r2SCAN+rVV10 run on monoclinic AgCuGa₂Se₂Te₂ [No. 5] finished: volume = 25.6 Å^3/atom
G0W0 with the Bethe-Salpeter equation (from r2SCAN) run on alpha-LiFeO2-type InLiO₂ (remark: estimated for the indirect exciton, with the direct one at 4.32 eV) finished: theoretical optical band gap (G0W0-BSE) = 3.67 eV [expt.: optical gap 4.0 eV (from a Tauc plot, at an unstated temperature, by diffuse reflectance, on a powder)]
GW (G0W0@r2SCAN) run on monoclinic NaSi [No. 15], start: r²SCAN finished: theoretical band gap Eg = 2.05 eV
r2SCAN run on perovskite-type BRh₃Tm (2 2 1) surface finished: E_vac − EF = 4.27 eV
r2SCAN run on V7Ge [Pm-3], (111) surface finished: specific surface energy = 2.72 J m⁻²
HSE06 run on monoclinic Au₃I₈Rb₃ [No. 15] finished: theoretical minimum direct energy gap = 1.32 eV, theoretical band gap including spin-orbit coupling = 1.28 eV
PET-MAD, on structures that it relaxed and DFT didn't run on rhombohedral AuIn₄Pt₂ (101̄1) surface [No. 166] (remark: on (10−11), next to Au and Pt) finished: MLIP energy of adjacent coadsorbed H₂ fragments (MLIP-relaxed structures) = 0.06 eV
r2SCAN run on B2 GaIr finished: volume = 13.9 Å^3/atom [expt.: volume 13.55 Å³/atom (diffraction)]
r2SCAN+rVV10 run on orthorhombic As₃In₅Se₃ (1 3 2) surface [No. 25] finished: specific surface energy = 0.63 J m⁻²
r2SCAN run on monoclinic As₂O₇Zn₂ [No. 12] finished: bulk modulus K = 122 GPa
HSE06 run on tetragonal Ba₂O₅Ru [No. 107] finished: theoretical band gap Eg = 2.02 eV
r2SCAN run on monoclinic KLaO₃Pd (0 0 1) surface [No. 12] finished: specific surface energy = 0.45 J m⁻²